## AuMg4Zn3 in R-3m, #166
r²SCAN+SOC results
density of states within about 0.4 eV of the Fermi energy: 0.282 states/eV per atom

## Hf2Se3Te3Ti in P3m1, #156, Bi substitutional on Te (site 1 of 3), 1 out of 12
rMS-RPBEl results
density of states within about 0.4 eV of the Fermi energy: 0.294 states/eV per atom

## BMg2 in C2/m, #12
r²SCAN-L results
density of states within about 0.4 eV of the Fermi energy: 0.304 states/eV per atom

## MoP3TaW in P-6m2, #187, Cr substitutional on Mo, 1 out of 6
GGA-PBEsol results
density of states within about 0.4 eV of the Fermi energy: 0.433 states/eV per atom

## CaCu2P2Sr in P-3m1, #164
r²SCAN results
density of states within about 0.4 eV of the Fermi energy: 0.143 states/eV per atom

## Ba2Sb4Sn2Sr in C2/m, #12, Ge substitutional on Sb (7-fold site), 1 out of 16
r²SCAN results
density of states within about 0.4 eV of the Fermi energy: 0.239 states/eV per atom

## Pt4S3Se7Ti in P3m1, #156, neutral Se on the S site (site 3 of 3), periodic cell with 45 atoms
N12 results
remark: doubtful: the average over energy may be far from the value at the Fermi level itself, and can even change the other way
density of states within about 0.4 eV of the Fermi energy: 0.260 states/eV per atom

## AlGa3N2Sb2 in P1, #1, neutral Sb on the Ga site (site 6 of 6), periodic cell with 32 atoms
GGA-PBEsol results
density of states within about 0.4 eV of the Fermi energy: 0.230 states/eV per atom

## HfSe6Te2Zr3 in P3m1, #156, Sb substitutional on Se (site 2 of 6), 1 out of 24
SCAN+rVV10 results
density of states within about 0.4 eV of the Fermi energy: 0.193 states/eV per atom

## LaSnSe in P4/nmm, neutral La vacancy, 24-atom cell
HSEsol results
density of states within about 0.4 eV of the Fermi energy: 0.401 states/eV per atom

## Cu19Pd in P4/mmm, #123, Li substitutional on Cu (site 3 of 8), dopant: Li, 2.63%
r²SCAN results
density of states within about 0.4 eV of the Fermi energy: 0.294 states/eV per atom

## As2Mo9Nb3S6Se16 in P321, #150, middle impurity pair
HSE06+D3(BJ) results
density of states within about 0.4 eV of the Fermi energy: 0.320 states/eV per atom

## AlB2-type vanadium diboride in P6/mmm, #191, Al substitutional on vanadium, 1 out of 8
rMS-RPBEl results
density of states within about 0.4 eV of the Fermi energy: 0.373 states/eV per atom

## Al4Fe3Pt in P4/mmm, #123, neutral Pt on the Fe site (site 2 of 3), periodic cell with 32 atoms
GGA-PBEsol results
density of states within about 0.4 eV of the Fermi energy: 0.761 states/eV per atom
spin polarization near EF: -22.24 %
largest on-site spin moment: 0.564 μ_B

## O4TiV in I-4m2, #119
GGA-PBEsol results
density of states within about 0.4 eV of the Fermi energy: 0.464 states/eV per atom
spin polarization near EF: 83.07 %
largest on-site spin moment: 0.908 μ_B
enthalpy of mixing ΔH_mix from the I41/amd end members TiO2 and VO2: 23.39 meV per atom

## Ca2Li3Sc3 in Amm2, #38
DFT-LDA results
density of states within about 0.4 eV of the Fermi energy: 1.376 states/eV per atom
arithmetic mean of the Voigt and Reuss shear moduli: 14.11 GPa
modulus of elasticity (Hill average): 36.57 GPa
frequency of the highest optical mode at Γ in the computed cell: 333.8 1/cm
Poisson's ratio (Voigt–Reuss–Hill average): 0.296
polycrystalline longitudinal sound velocity: 4.839 km/s

## Al5NbTiW in P4/mmm, #123, Ga substitutional on Al (next to 6 Al, 2 Nb, 2 Ti and 2 W), 1 out of 20
r²SCAN+SOC results
density of states within about 0.4 eV of the Fermi energy: 0.502 states/eV per atom

## Au4Ge3MgSr2 in P-4m2, #115, neutral O interstitial, periodic cell with 30 atoms
GGA-PBEsol results
density of states within about 0.4 eV of the Fermi energy: 0.375 states/eV per atom

## AlCu4Ge3Y2 in C222, #21, Zn substitutional on Ge (5-fold site), 1 out of 9
GGA-PBEsol results
density of states within about 0.4 eV of the Fermi energy: 0.337 states/eV per atom

## AlAsC2Mn4 in P-6m2, #187, Si substitutional on C, 1 out of 8
MS0 results
density of states within about 0.4 eV of the Fermi energy: 0.410 states/eV per atom
spin polarization near EF: -18.39 %
net μ_spin per cell: 30.53 μ_B
largest on-site spin moment: 2.380 μ_B

## CuMnO2 in I4122, #98
WC results
density of states within about 0.4 eV of the Fermi energy: 0.500 states/eV per atom
spin polarization near EF: 6.33 %
largest on-site spin moment: 3.081 μ_B
lab value: CuMnO2 (triclinic low-temperature crednerite (C-1 setting), P-1): ordered moment = 3.03 μB (for Mn, 4 K, neutron powder diffraction)

## AgPdSi2Sr in I-4m2, #119, Zr substitutional on Sr, 1 out of 5
r²SCAN results
density of states within about 0.4 eV of the Fermi energy: 0.368 states/eV per atom

## HfSi2 in P21/m
WC results
density of states within about 0.4 eV of the Fermi energy: 0.294 states/eV per atom

## Ca3AlO in Pm-3m
HSE results
density of states within about 0.4 eV of the Fermi energy: 0.455 states/eV per atom
elastic tensor component C11: 19.23 GPa
elastic tensor component C12: 69.58 GPa
elastic tensor component C44: 50.06 GPa